r2SCAN+rVV10 predicts that Ba2S3 (I4_1md, no. 109) has a volume of 28.5 Å³ per atom. r²SCAN predicts that Mn2FeSb (Cmcm, no. 63) has a volume of 15.5 Å³ per atom. r2SCAN+U predicts that CuCoF6 (C2) has a volume of 10.7 Å³ per atom. r²SCAN gives Zr2Co3Ga (R-3m, no. 166) a volume of 14.8 Å³ per atom. r²SCAN gives Tl3InTe4 (I-42m, no. 121) a volume of 34.3 Å³ per atom. As measured, LiLa4CuO8 (Cmmm) has a volume of 12.96 Å³/atom (diffraction). GGA-PBE predicts that LiLa4CuO8 (Cmmm, no. 65) has a volume of 14.6 Å³ per atom. r²SCAN gives HfCo6 (P-6m2, no. 187) a volume of 12.2 Å³ per atom. r²SCAN gives KLiNi2O4 (C2/m, no. 12) a volume of 9.9 Å³ per atom. r2SCAN+U gives LiMnVCl6 (Pnn2, no. 34) a volume of 21.3 Å³ per atom. r2SCAN+U predicts that TlFeCrO5 (Ima2, no. 46) has a volume of 17.4 Å³ per atom. r2SCAN+rVV10 gives BaMgZr2S6 (P-31m, no. 162) a volume of 26.5 Å³ per atom. HSE gives Ba4Sr2Ta2O11 (Cm, no. 8) a volume of 17.2 Å³ per atom. r2SCAN+rVV10 predicts that Na2Ba2OTe2 (I4/mmm, no. 139) has a volume of 29.7 Å³ per atom. r²SCAN gives Li6GeO (R-3m, no. 166) a volume of 14.0 Å³ per atom. r2SCAN+rVV10 gives Li7Ag5S6 (C2, no. 5) a volume of 17.3 Å³ per atom. In the lab, Li3Ga2 (R-3m) shows a volume of 15.30 Å³/atom (diffraction). GGA-PBE gives Li3Ga2 (R-3m) a volume of 15.3 Å³ per atom. r²SCAN predicts that CuIrS2 (Pnma) has a volume of 16.1 Å³ per atom. r²SCAN gives EuGaSnH (P3m1, no. 156) a volume of 20.9 Å³ per atom. r2SCAN+rVV10 predicts that RhPdAs (P4/nmm, no. 129) has a volume of 15.3 Å³ per atom. r2SCAN+rVV10 gives Mg2CdF6 (R-3, no. 148) a volume of 11.7 Å³ per atom. r2SCAN+rVV10 gives GaSbO3 (R-3, no. 148) a volume of 14.7 Å³ per atom. GGA-PBE gives Ta5B3 (I4/mcm, no. 140) a volume of 13.3 Å³ per atom. r2SCAN+rVV10 gives Tl2AgPTe4 (I-42m, no. 121) a volume of 30.5 Å³ per atom. r²SCAN predicts that La2Ni17 (R-3m, no. 166) has a volume of 12.8 Å³ per atom. r²SCAN predicts that Cs2NiAs2 (P2_1/c, no. 14) has a volume of 40.2 Å³ per atom. r²SCAN gives Ru4Pt5Sb (Cmmm) a volume of 15.1 Å³ per atom. r2SCAN+U gives Rb2VCl6 (I4/mmm, no. 139) a volume of 27.4 Å³ per atom. r²SCAN predicts that YHfSi (I4/mmm, no. 139) has a volume of 22.4 Å³ per atom. r2SCAN+U predicts that K2CoPdF6 (R32, no. 155) has a volume of 14.4 Å³ per atom. r2SCAN+U predicts that Na3CoF6 (P2_1/c, no. 14) has a volume of 12.2 Å³ per atom. r²SCAN gives SrPtIn4 (Cmcm, no. 63) a volume of 24.6 Å³ per atom. Experiment gives CsBa2Nb3O10 (P4/mmm) a volume of 15.40 Å³/atom (diffraction). GGA-PBE gives Dion–Jacobson CsBa2Nb3O10 a volume of 16.0 Å³ per atom.